Simulation summary

Crystal, Space group, Functional, Remark, Enthalpy of formation [eV per atom], lab value
Os2In2O7, No. 227, SevenNet-0 (machine-learned potential), -, -1.2, -
Zr2VN3, No. 139, DFT (PBEsol), doubtful: it includes the strain energy of another functional's geometry, -1.6, -
CrDy2PrS6, No. 36, DFT (PBE), -, -1.9, -
AuLaCaSi3, No. 38, PET-MAD-S 1.6 (machine-learned potential), -, -0.7, -
ordered Sn0.2Si0.8C, No. 44, MACE-MPA-0 (machine-learned potential), -, 0.0, -
NbSSe, No. 160, r2SCAN+rVV10, doubtful: it includes the strain energy of another functional's geometry, -1.1, -
GaIn3Se3S, No. 156, PBE+D2, doubtful: it includes the strain energy of another functional's geometry, -0.4, -
Na3AsS3, No. 161, vdW-DF-cx, -, -1.0, -
TaNb2N3, No. 12, DFT (PBEsol), -, -1.2, -
Pb2Cs2Cl3Br3, No. 115, PW91, -, -1.6, -
Ni2Ge2O7, No. 12, PBE+U, -, -1.5, -
Zr2CaBaO6, No. 65, DFT (PBE), -, -3.2, -
NiInBr3, No. 62, DFT-LDA, -, -0.7, -
Hg2Pb2SeTe3, No. 6, DFT-LDA, -, -0.2, -
SnCdLi, No. 194, DFT (PBE), -, -0.2, -
ReW2TaS8, No. 10, optB88-vdW, -, -0.8, -
AgF2, No. 14, revPBE, doubtful: it includes the strain energy of another functional's geometry, -1.1, "AgF2 (Pbca): formation enthalpy = -360.1 kJ/mol, or -1.244 eV per atom (at 298 K, from a thermochemical table)"
VSmSb3, No. 57, DFT (PBE), -, -0.5, -
AuCuSn2, Pnnm, TPSS, doubtful: it includes the strain energy of another functional's geometry, -0.1, -
AlB5N6, No. 38, PET-OMat-S+D3(BJ) (machine-learned potential), -, -1.1, -
Pd5Re3, No. 25, MACE-MPA-0 (machine-learned potential), -, 0.0, -
Al3As2Sb, No. 8, PBE+D4, -, -0.3, -
AlScY2O6, No. 123, DFT (r2SCAN), -, -3.4, -
Fe3NdBa2O8, No. 123, PBE+U, -, -2.5, -
Lu2AgGe2, No. 127, DFT (PBEsol), -, -0.7, -
RuCoNiSi6, Imm2, DFT (PBE), doubtful: it includes the strain energy of another functional's geometry, -0.3, -
SnHfPb2O6, No. 123, DFT (PBEsol), -, -2.1, -
Sn3Fe13, No. 221, TPSS, doubtful: it includes the strain energy of another functional's geometry, 0.0, -
TiZrPb2O6, No. 99, SCAN, doubtful: it includes the strain energy of another functional's geometry, -2.7, -
B2CS, No. 156, MACE-MPA-0 (machine-learned potential), doubtful: it includes the strain energy of another functional's geometry, 0.0, -
GeSi2N4, No. 11, DFT (PBE), -, -0.8, -
ordered Ta0.5Nb0.5W, No. 216, RPBE, doubtful: it includes the strain energy of another functional's geometry, 0.0, -